DFT results

formula, symmetry, case, theory, volume per atom [Å³ per atom], observed
Ag2Zn5Al, Pbam, +1% biaxial strain in the (010) plane, PBEsol, 15.0, -
orthorhombic Ca4ZnCu5Ga2, Amm2, -, PET-OMAD-S (machine-learned potential), 17.5, -
trigonal Ru5Pt2Si2Ge2, P3m1, at 20 GPa, r²SCAN, 13.6, -
LiS2, Pa-3, -, WC, 17.8, -
orthorhombic CaMgTi4O10, Amm2, -, r²SCAN+D3(BJ), 13.7, -
rhombohedral Cd4Pb3S6Se, R3m, -, r²SCAN, 29.6, -
tetragonal U4Ir4TlIn, P4/m, +0.75% biaxial strain in the (001) plane, PBEsol, 20.2, -
monoclinic Na2GeN2, C2/m, -, HSE06, 16.5, -
C5H13Cl3N2Mg, P21, -, HSE06+D3, 11.1, -
monoclinic LiCrS2, C2/m, -, PET-OMat-S (machine-learned potential), 15.9, LiCrS2 (P-3m1): volume = 15.57 Å³/atom (diffraction)
wurtzite zinc telluride, P63mc, -, CHGNet 0.3.0 (machine-learned potential), 29.6, volume = 27.59 Å³/atom (diffraction)
Hg2Zn5S7, I-4m2, -, HSE06, 21.5, -